First-principles data

zircon-type ScVO4 (space group I41/amd), Au substituting for Sc, 1 in 6 by optPBE-vdW (remark: doubtful) -> theoretical largest E<sub>g</sub> near the Fermi energy 1.290 eV [measured: undoped ScVO4 (I41/amd): optical gap 3.49 eV (77 K, lowest band of the luminescence excitation spectrum)]
monoclinic NaZr<sub>2</sub>VF<sub>11</sub> (space group C2/m), O substituting for F (O<sub>F</sub>) (site 4 of 5), substitution level 1/22 by rMS-RPBEl (remark: doubtful: it includes the strain energy of another functional's geometry) -> substitutional energy 1.52 eV
tetragonal IrCuZnGa(100) slab (space group I-4m2), 9.5-Å-thick slab by vdW-DF-C09 -> WF 4.40 eV
trigonal Ta<sub>3</sub>W<sub>2</sub>Mo<sub>4</sub> (space group P-3m1), neutral W vacancy (V<sub>W</sub>), cell size N<sub>atoms</sub> = 36 by HSE -> density of states N(E) averaged over approximately E<sub>F</sub> ± 0.4 eV 0.519 states/eV per atom
trigonal KScSe<sub>2</sub>(11-20) slab (space group P-3m1), 13.7-Å-thick slab by HSE -> CBM depth below vacuum 2.49 eV
CuB2SnO6 (space group P-1), neutral Cu-on-B antisite, 30-atom cell by GGA-PBEsol -> total spin magnetic moment of the cell 3 μB, maximum site-projected spin moment 0.659 μB
tetragonal double perovskite Cs<sub>2</sub>AgAuCl<sub>6</sub> by HSE -> unit-cell parameter a 7.472 angstrom, lattice constant c 11.45 angstrom, ρ<sub>calc</sub> 4.070 g/cm^3, mean nearest-neighbor separation 2.621 angstrom, minimum distance between any two atoms 2.305 angstrom [measured: a = 7.39, c = 11.03 Å (K7_6)]
NaLi3Mn2Br4Cl4 (space group Pm) by HLE16 -> maximum site-projected spin moment 4.652 μB